DFT results

RbLaSe2 in R-3m | HSE06 | theoretical bandgap energy 3.00 eV
In(OH)3 in Cc, no. 9 | HSE06 | theoretical bandgap energy 4.65 eV; vs expt.: In(OH)3 (cubic, Im-3): band gap = 4.99 eV (powder, UV-vis diffuse reflectance)
TlBiCl6 in C2/m, no. 12 | DD-RSH-CAM with spin-orbit coupling | theoretical bandgap energy 3.31 eV
NiFe2As2Te4 in P21/c | r²SCAN+rVV10 | theoretical bandgap energy 0.00 eV
K3Br2Cl in I4/mmm, no. 139 | HSE06 | theoretical bandgap energy 5.76 eV
CsAcMo2O8 in I-4, no. 82 | HSE06 | theoretical bandgap energy 4.93 eV
Na2BaZnV2O8 in P-3m1, no. 164 | DD-r²SCANH with spin-orbit coupling | theoretical bandgap energy 6.65 eV
Sc5Ga3 in P63/mcm | PBE | theoretical bandgap energy 0.00 eV
VMn in Pm-3m | r2SCAN | theoretical bandgap energy 0.00 eV
Mg4PCl5 in C2/m, no. 12 | DD-r²SCANH | theoretical bandgap energy 4.11 eV
ZnSbF7 in Imma | HSE06 | theoretical bandgap energy 5.65 eV
Rh3TlB in Pm-3m, no. 221 | PBE | theoretical bandgap energy 0.00 eV
ScGaCO in R3m, no. 160 | HSE06+D3 | theoretical bandgap energy 1.92 eV
Li2PdCl6 in C2/m, no. 12 | HSE06 | theoretical bandgap energy 2.72 eV
MgO | an optimally tuned hybrid | theoretical bandgap energy 8.20 eV; vs expt.: band gap = 7.7 eV (rock salt)
NaLuO2 in R-3m, no. 166 | DD-r²SCANH with spin-orbit coupling | theoretical bandgap energy 7.10 eV